ordered Mg₀.₅Cd₀.₅Cl₂, two-dimensional structure by vdW-DF2 -> conduction band minimum below the vacuum level 3.66 eV
BiLiBr₄ (space group C2/m, monoclinic), two-dimensional structure, 1 layer by LDA (VWN) -> theoretical band gap 2.39 eV
alpha-HGaO2 (space group Pnma) by MACE-MPA-0 (machine-learned potential) -> V/N 8.5 Å³/atom; vs lab value: volume 8.21 Å³/atom (303 K, diffraction)
yttrium dodecaboride (space group Fm-3m, cubic), (001) face, 7.5 Å film by r2SCAN meta-GGA -> density of electronic states g(E) within roughly 0.2 eV on either side of the Fermi level 0.301 states/eV per atom
Al₂InScO₆ (space group R3, rhombohedral), titanium on the aluminum site (site 1 of 2), 1 in 8 by GGA-PBE -> theoretical maximum gap around the Fermi energy 3.492 eV, theoretical gap between the highest occupied and lowest unoccupied levels 0.000 eV
aluminium diboride (space group P6/mmm, hexagonal), iron on the aluminum site, 1 in 8 by GGA-PBE -> density of electronic states g(E) within roughly 0.4 eV on either side of the Fermi level 0.180 states/eV per atom
TaZrHfSe₆ (space group Cm, monoclinic), two-dimensional structure, 1 layer by PBE+D3(BJ) -> formation enthalpy -1.02 eV/atom
ordered W₀.₅Mo₀.₅ (space group Cmmm, orthorhombic), (010) face, 9.0 Å film by GGA-PBE -> mean nearest-neighbour distance 2.685 angstrom, slab thickness d between the centres of the outermost atoms 6.597 angstrom, minimum nearest-neighbour distance 2.683 angstrom
yttrium orthoniobate (space group P2/c, monoclinic), zirconium on the yttrium site, 1 in 4 by GGA-PBE -> net spin magnetic moment per cell 0.999 μB, largest on-site spin moment 0.592 μB
silver subfluoride (Ag2F) (space group P-3m1), (10-10) surface, 12.7 Å film by GGA-PBE -> density of electronic states g(E) within roughly 0.2 eV on either side of the Fermi level 0.118 states/eV per atom
ordered BiSb₀.₅As₁.₅ (space group Cm, monoclinic) by SevenNet-l3i5 (machine-learned potential) -> V/N 29.7 Å³/atom
Cd₄MgSe₂Te₃ (space group I-4m2, tetragonal), (100) face, 4.5 Å film by r2SCAN meta-GGA -> conduction band minimum below the vacuum level 3.34 eV
ordered Sn₀.₅Si₀.₅O₂ (space group Cmmm, orthorhombic), (010) face, 13.0 Å film by PET-MAD-S 1.6 (machine-learned potential) -> surface energy σ 1.35 J m⁻²
GeSiC2 (space group P3m1), As substituting for C (next to 3 Si), 1 in 18 by PBE+D3(BJ) (remark: doubtful) -> substitution energy 1.62 eV
SnCdTe₂ (space group R-3m, rhombohedral), (11-20) face, 8.9 Å film by DFT-LDA -> theoretical band gap 0.30 eV
Al₂Ta₃Ti₃C₄ (space group P3m1, trigonal), silver on the titanium site (site 3 of 3), 8.33% Ag by r2SCAN meta-GGA -> density of electronic states g(E) within roughly 0.4 eV on either side of the Fermi level 0.336 states/eV per atom
Pb3SiGe4 (space group P-43m) by r2SCAN meta-GGA -> V/N 28.9 Å³/atom
B2 FeV, (110) face, 12.2 Å film by GGA-PBE (remark: doubtful) -> mean nearest-neighbour distance 2.438 angstrom, slab thickness d between the centres of the outermost atoms 10.27 angstrom, minimum nearest-neighbour distance 2.324 angstrom
Fe3Ni4 (space group R3m) by SevenNet-l3i5 (machine-learned potential) -> bulk elastic modulus 116 GPa
Sn₂AuLi (space group P-3m1, trigonal), (10-10) face, 11.3 Å film by GGA-PBEsol -> theoretical band gap 0.00 eV
GeSi3 (space group Pmn21) by GGA-PBE -> V/N 21.3 Å³/atom
NiCo₂Si₆ (space group Immm, orthorhombic), (100) face, 3.8 Å film by DFT-LDA (remark: doubtful: it includes the strain energy of another functional's geometry) -> surface energy σ 1.95 J m⁻²
AlCu₂Co (space group P4mm, tetragonal), gold on the copper site (next to 2 Al, 4 Co and 8 Cu), 1 in 16 by GGA-PBEsol -> substitution energy 0.08 eV
Bi2Sb2S3Te3, sheet by r2SCAN meta-GGA -> ionization energy 5.64 eV
Ti₂Ag₂SiGe (space group Pmn2₁, orthorhombic), (100) face, 3.8 Å film by PET-OMat-S (machine-learned potential) -> surface energy σ 1.23 J m⁻²
BiSbSeS2, sheet by HSE06@PBE -> theoretical band gap 1.12 eV
IrPdGe (space group P4/nmm), (100) surface, 5.8 Å film by GGA-PBEsol -> density of electronic states g(E) within roughly 0.2 eV on either side of the Fermi level 0.806 states/eV per atom
FeNiB2 (space group Amm2) by DFT-LDA -> net magnetization 0.12 μ_B/atom
ScAlO3 (space group R3c), (11-20) surface, 7.6 Å film by MACE-MPA-0 (machine-learned potential) -> surface energy σ 1.41 J m⁻²
BeNi, (110) film, about 11 Å thick, with Ga for the outermost Be by optB88-vdW -> density of electronic states g(E) within roughly 0.2 eV on either side of the Fermi level 0.389 states/eV per atom
Sn₃Hg (space group P6₃/mmc, hexagonal) by GGA-PBEsol (remark: doubtful) -> density of electronic states g(E) within roughly 0.2 eV on either side of the Fermi level 0.454 states/eV per atom
sodium metaantimonite (space group C2/c, monoclinic), (110) face, 9.2 Å film by WC (remark: doubtful: it includes the strain energy of another functional's geometry) -> surface energy σ 0.33 J m⁻²